First-principles data

1. BaYMn2O5 in P4/mmm, spins ferromagnetic: DFT-LDA density of electronic states g(E) within roughly 0.2 eV on either side of the Fermi level 0.352 states/eV per atom, spin polarisation in the vicinity of the Fermi level -8.13 %, largest single-site spin moment (m$_{max}$) 3.373 Bohr magnetons; vs observed: BaYMn2O5 (P4/nmm): ordered moment = 3.91 μB (for Mn, powder neutron diffraction)
2. ThNi$_2$ in Fd$\bar{3}$m, in the ThIr$_2$ lattice: DFT (PBEsol) density of electronic states g(E) within roughly 0.2 eV on either side of the Fermi level 1.326 states/eV per atom, G$_{VRH}$ 19.07 GPa, VRH Young's modulus 52.02 GPa, elastic constant C$_{11}$ 85.63 GPa, elastic constant C$_{12}$ 52.59 GPa, elastic constant C$_{44}$ 20.99 GPa
3. ZrPtSe$_4$ in P2/m, at 0.5 GPa: rev-vdW-DF2 density of electronic states g(E) within roughly 0.2 eV on either side of the Fermi level 0.103 states/eV per atom
4. Pb2CuTeO6 in Fm-3m: r2SCAN+rVV10 (remark: doubtful: a missing or small moment may come from starting with too little spin, or none) density of electronic states g(E) within roughly 0.2 eV on either side of the Fermi level 0.303 states/eV per atom
5. Ir$_6$TiSi$_2$ in P$\bar{6}$, at 9 GPa: r2SCAN meta-GGA density of electronic states g(E) within roughly 0.2 eV on either side of the Fermi level 0.787 states/eV per atom
6. YCoGa$_5$ in P4/mmm: DFT (PBEsol) density of electronic states g(E) within roughly 0.2 eV on either side of the Fermi level 0.271 states/eV per atom
7. D019 Ni$_3$Al: revPBE density of electronic states g(E) within roughly 0.2 eV on either side of the Fermi level 0.955 states/eV per atom, spin polarisation in the vicinity of the Fermi level -45.77 %, largest single-site spin moment (m$_{max}$) 0.191 Bohr magnetons; vs observed: Ni3Al (cubic Cu3Au type (L1_2), Pm-3m): ordered moment = 0.075 μB (for Ni, magnetisation)
8. TiCoNiSi3 in R3m, +1% biaxial strain in the (0001) plane: revTPSS density of electronic states g(E) within roughly 0.2 eV on either side of the Fermi level 0.467 states/eV per atom
9. Ti4CN3 in C2/m, -1.2% biaxial strain in the (001) plane: DFT (PBEsol) density of electronic states g(E) within roughly 0.2 eV on either side of the Fermi level 0.357 states/eV per atom, elastic strain energy 5.780 meV atom⁻¹, mean biaxial stress (tension positive) -8.144 GPa
10. Ta2W in Fmmm, +0.75% uniaxial strain along [100]: r2SCAN+rVV10 density of electronic states g(E) within roughly 0.2 eV on either side of the Fermi level 0.874 states/eV per atom, mean magnitude of the group velocity on the Fermi surface 5.854 10⁵ m/s
11. SrTiNi$_2$Zn in Amm2, (001) in-plane biaxial strain of -2%: optB86b-vdW density of electronic states g(E) within roughly 0.2 eV on either side of the Fermi level 0.805 states/eV per atom
12. PtCu$_5$ in R$\bar{3}$m: TPSS density of electronic states g(E) within roughly 0.2 eV on either side of the Fermi level 0.429 states/eV per atom
13. Ag$_2$NiSn in P4/nmm, (110) in-plane biaxial strain of +3%: DFT (PBE) density of electronic states g(E) within roughly 0.2 eV on either side of the Fermi level 0.535 states/eV per atom, mean biaxial stress (tension positive) 2.894 GPa
14. PdFe in Pm-3m, on the lattice of CoFe: r2SCAN meta-GGA density of electronic states g(E) within roughly 0.2 eV on either side of the Fermi level 0.943 states/eV per atom, mean magnitude of the group velocity on the Fermi surface 4.020 10⁵ m/s, spin polarisation in the vicinity of the Fermi level -82.65 %, largest single-site spin moment (m$_{max}$) 2.982 Bohr magnetons; vs observed: unstrained PdFe (CuAu type, P4/mmm): ordered moment = 2.9 μB (for Fe, ordered state)
15. CrBr$_2$ in P$\bar{3}$m1: DFT-LDA density of electronic states g(E) within roughly 0.2 eV on either side of the Fermi level 1.248 states/eV per atom, mean magnitude of the group velocity on the Fermi surface 1.391 10⁵ m/s, spin polarisation in the vicinity of the Fermi level 100 %, largest single-site spin moment (m$_{max}$) 4.061 Bohr magnetons
16. ZrPdGe$_2$Si$_2$ in C2, in the ZrNiGe$_2$Si$_2$ lattice: DFT (PBE) density of electronic states g(E) within roughly 0.2 eV on either side of the Fermi level 0.471 states/eV per atom
17. SnC in Cm: r2SCAN meta-GGA (remark: doubtful) density of electronic states g(E) within roughly 0.2 eV on either side of the Fermi level 0.315 states/eV per atom
18. B2 IrAl, at 4 GPa: vdW-DF-C09 (remark: doubtful) density of electronic states g(E) within roughly 0.2 eV on either side of the Fermi level 0.268 states/eV per atom
19. CoNi$_3$Si$_4$ in R3, +1% strain applied along the [0001] axis: r2SCAN meta-GGA density of electronic states g(E) within roughly 0.2 eV on either side of the Fermi level 0.241 states/eV per atom, elastic strain energy 0.832 meV atom⁻¹, stress along the uniaxial loading direction (positive for tension) 2.361 GPa
20. LaAu in Cmcm, sheared by +4.5% between the [100] and [001] axes: DFT (PBEsol) density of electronic states g(E) within roughly 0.2 eV on either side of the Fermi level 0.731 states/eV per atom, mean magnitude of the group velocity on the Fermi surface 4.354 10⁵ m/s, elastic strain energy 4.782 meV atom⁻¹, shear component of the stress tensor 1.333 GPa
21. NbN in P6$_3$mc: DFT (PBE) density of electronic states g(E) within roughly 0.2 eV on either side of the Fermi level 0.296 states/eV per atom, mean magnitude of the group velocity on the Fermi surface 3.190 10⁵ m/s
22. FeCoPtNi in Pmmm, sheared by +3.6% between the [001] and [010] axes: revPBE density of electronic states g(E) within roughly 0.2 eV on either side of the Fermi level 0.751 states/eV per atom, spin polarisation in the vicinity of the Fermi level -56.93 %, largest single-site spin moment (m$_{max}$) 3.015 Bohr magnetons, elastic strain energy 6.325 meV atom⁻¹, shear component of the stress tensor 4.720 GPa
23. TaMo$_3$N$_4$ in P$\bar{3}$m1, in the VMo$_3$N$_4$ lattice: LAK density of electronic states g(E) within roughly 0.2 eV on either side of the Fermi level 0.344 states/eV per atom
24. Ag2HgO2 in I4/mmm, on the lattice of K2HgO2: DFT (PBE) (remark: doubtful) density of electronic states g(E) within roughly 0.2 eV on either side of the Fermi level 0.207 states/eV per atom
25. MnFePd$_3$Ni$_3$ in P4mm, (001) in-plane biaxial strain of -0.5%: DFT (PBE) density of electronic states g(E) within roughly 0.2 eV on either side of the Fermi level 0.679 states/eV per atom, spin polarisation in the vicinity of the Fermi level -37.26 %, largest single-site spin moment (m$_{max}$) 3.671 Bohr magnetons
26. BaSrFeBiO$_6$ in F$\bar{4}$3m: DFT (PBEsol) (remark: not the ground state; doubtful) density of electronic states g(E) within roughly 0.2 eV on either side of the Fermi level 0.150 states/eV per atom, spin polarisation in the vicinity of the Fermi level -80.43 %
27. SiC in P3m1: r2SCAN meta-GGA density of electronic states g(E) within roughly 0.2 eV on either side of the Fermi level 0.158 states/eV per atom
28. FeCoB$_2$ in P2$_1$/m: DFT-LDA density of electronic states g(E) within roughly 0.2 eV on either side of the Fermi level 0.648 states/eV per atom, spin polarisation in the vicinity of the Fermi level -68.78 %, largest single-site spin moment (m$_{max}$) 1.181 Bohr magnetons
29. NbMoRhCo in Pmmm, at 7.5 GPa: DFT (PBE) density of electronic states g(E) within roughly 0.2 eV on either side of the Fermi level 0.859 states/eV per atom, mean magnitude of the group velocity on the Fermi surface 4.975 10⁵ m/s
30. zinc-blende TcN: vdW-DF2 density of electronic states g(E) within roughly 0.2 eV on either side of the Fermi level 0.645 states/eV per atom, mean magnitude of the group velocity on the Fermi surface 1.953 10⁵ m/s, ΔE relative to the NiAs-type structure -171.5 meV atom⁻¹
31. PdTeSe in C2/m, +1.5% strain applied along the [010] axis: r2SCAN meta-GGA density of electronic states g(E) within roughly 0.2 eV on either side of the Fermi level 0.432 states/eV per atom
32. HfNb4C5 in R-3m, +2.4% biaxial strain in the (0001) plane: PW91 (remark: doubtful) density of electronic states g(E) within roughly 0.2 eV on either side of the Fermi level 0.244 states/eV per atom